PBE+D3(BJ) gives ordered HfS1.5Se0.5 (Cm) a V/N of 22.1 Å3/atom.

GFN1-xTB (tight binding) predicts that In4NPAs2 (P-42m) (at 0.5 GPa) has a V/N of 24.2 Å3/atom.

MACE-MPA-0 (machine-learned potential) gives Pb2SiSe4 (P21/c) a V/N of 30.9 Å3/atom. Measurements on it find a volume of 27.97 Å³/atom (diffraction).

r2SCAN predicts that hexagonal WC (P-6m2) has a V/N of 10.4 Å3/atom. In experiments on it, the volume is 10.38 Å³/atom (diffraction).

MACE-MPA-0 (machine-learned potential) gives Hg3CdS2Te2 (P4/mmm) (at 3 GPa) a V/N of 24.5 Å3/atom.

PBEsol gives AgYOS (Pmm2) a V/N of 17.9 Å3/atom.

SCAN predicts that InGa3N4 (P-4m2) has a V/N of 12.3 Å3/atom.

PBE predicts that Ag5CuSn2 (Pm) has a V/N of 18.7 Å3/atom.

PET-MAD-S 1.6 (machine-learned potential) gives BaHg2Si2Se7 (Pc) (+2% biaxial strain in the (001) plane) a V/N of 31.3 Å3/atom.

r2SCAN gives Na4SnO3 (Cc) a V/N of 16.5 Å3/atom.

MACE-MPA-0 (machine-learned potential) gives IrCoAl2 (P4/mmm) a V/N of 12.7 Å3/atom.

PBE gives Fe5Co2In12 (P-1) a V/N of 18.9 Å3/atom.